Computed values

[HSE06] Na5NpO6 [C2/m], +1.5% biaxial strain in the (100) plane (remark: doubtful): harmonic mean of the directional hole effective masses = 3.281 m0
[HISS] MoCrV8 [C2/m]: calculated band gap = 0.00 eV
[LDA] InTlB2O6 [R-3], -3% biaxial strain in the (11-20) plane, other dimensions held: CBM effective mass = 0.51 m0
[r2SCAN] Cd3Mg2S5 [I-4m2]: calculated E_g^dir = 2.337 eV
[LDA] μ-phase Ni7Ta6 (remark: doubtful: it includes the strain energy of another functional's geometry): E_form = -0.28 eV/atom
[mBEEF] Mg4CsSbAs2 [P4/mmm] (remark: doubtful): CBM effective mass = 0.38 m0
[r2SCAN] HgIr3V2 [P4/mmm]: mean atomic volume = 15.0 A^3/atom
[r2SCAN] Ni5CoO8 [F-43m], -2% biaxial strain in the (111) plane (remark: doubtful: the cells may be in different spin or electronic states, so their differences needn't come from the stated change): density of electronic states g(E) within roughly 0.4 eV on either side of the Fermi level = 0.537 states/eV per atom, near-E_F spin polarization = 85.68 %, max. atomic spin moment m_s = 2.296 μ_B
[r2SCAN] RhLiSi2 [P21/m] (remark: doubtful: it includes the strain energy of another functional's geometry): E_form = -0.46 eV/atom
[MACE-MPA-0 (machine-learned potential)] SnBa2Sb2 [Immm]: mean atomic volume = 36.2 A^3/atom
[rVV10] Si4H8N2S2 [C2/c]: calculated E_g^dir = 3.197 eV
[HSE06] Sn2PbSrO6 [I-42m], +1.5% biaxial strain in the (100) plane: calculated band gap = 2.79 eV
[GFN1-xTB (tight binding)] AlIn4P4Sb [R3m], +0.5% uniaxial strain along [0001]: ΔE vs. the undeformed cell = 0.182 meV per atom, σ (uniaxial, tension positive) = 0.423 GPa
[PBEsol] hexagonal niobium disilicide, +1.5% biaxial strain in the (10-10) plane: mean atomic volume = 14.7 A^3/atom [experiment: unstrained NbSi2 (P6222): volume 14.60 Å³/atom (diffraction)]
[PBEsol+DMFT] Pt8Rh [I4/mmm], +1.5% uniaxial strain along [001]: calculated band gap = 0.00 eV
[LDA] Zr3Se2Te4 [P-3m1], -2.25% biaxial strain in the (0001) plane (remark: doubtful): ΔE vs. the undeformed cell = 9.099 meV per atom
[PBEsol] W5Mn3 [I4/mmm] (remark: doubtful; without LO-TO splitting): highest Γ-point phonon frequency = 244 1/cm
[WC] SnAu [Pm-3m]: density of electronic states g(E) within roughly 0.2 eV on either side of the Fermi level = 0.417 states/eV per atom, E − E(P4/mmm) = -2.88 meV per atom
[PET-MAD-S 1.6+D3(BJ) (machine-learned potential)] Al5PSb4 [R3m], +1.5% biaxial strain in the (0001) plane: ΔE vs. the undeformed cell = 4.615 meV per atom, direction-averaged in-plane stress σ_ip (positive for tension) = 1.746 GPa
[SevenNet-0 (machine-learned potential)] BiHfMg2O6 [R3]: B_0 = 126 GPa
[rVV10] C7H7NO3S [P-1]: E_form = -0.21 eV/atom
[SevenNet-0 (machine-learned potential)] Al3NiW2 [R-3m]: lowest optical-branch frequency at the BZ center (negative for an imaginary mode) = 73.61 1/cm
[PBEsol] In4AsPSb2 [I-4], +0.75% shear strain between [001] and [110]: ΔE vs. the undeformed cell = 0.164 meV per atom, shear stress component = 0.235 GPa
[rev-vdW-DF2] Pt4S6SeTe [P3m1]: E_form = -0.42 eV/atom
[PBEsol] CuGaCl3Br [P1]: arithmetic mean of the Voigt and Reuss shear moduli = 6.33 GPa, VRH-averaged elastic modulus E = 14.99 GPa, speed of sound (longitudinal, polycrystalline) = 2.197 km s⁻¹, transverse elastic wave velocity in the polycrystal = 1.368 km s⁻¹, Debye characteristic temperature from elastic data = 151.2 K
[SevenNet-l3i5 (machine-learned potential)] TiMgInCl6 [P312], on the lattice of InCdTiCl6: elastic stiffness c44 = 4.75 GPa, Poisson's ratio ν_H in the Hill approximation = 0.284, speed of sound (longitudinal, polycrystalline) = 2.923 km s⁻¹, transverse elastic wave velocity in the polycrystal = 1.606 km s⁻¹, Debye characteristic temperature from elastic data = 172.2 K
[HSEsol] CaSrNaKI6 [R3], +2% uniaxial strain along [11-20]: calculated E_g^dir = 4.852 eV
[HSE06] HgAg2SiO4 [I-4] (remark: doubtful: it includes the strain energy of another functional's geometry): E_form = -1.14 eV/atom
[WC] Ge3Si5 [Fmm2]: calculated E_g^dir = 0.543 eV
[SCAN] LiIBr2 [R-3m]: calculated E_g^dir = 1.171 eV
[PBEsol] RhLiZnGa [Pm]: density of electronic states g(E) within roughly 0.2 eV on either side of the Fermi level = 0.285 states/eV per atom
[PET-OMat-S (machine-learned potential)] AlB3P3As [Cm]: arithmetic mean of the Voigt and Reuss shear moduli = 88.62 GPa, VRH-averaged elastic modulus E = 212.8 GPa, Poisson's ratio ν_H in the Hill approximation = 0.201, Vickers hardness predicted by an empirical model = 13.38 GPa, speed of sound (longitudinal, polycrystalline) = 8.533 km s⁻¹, transverse elastic wave velocity in the polycrystal = 5.222 km s⁻¹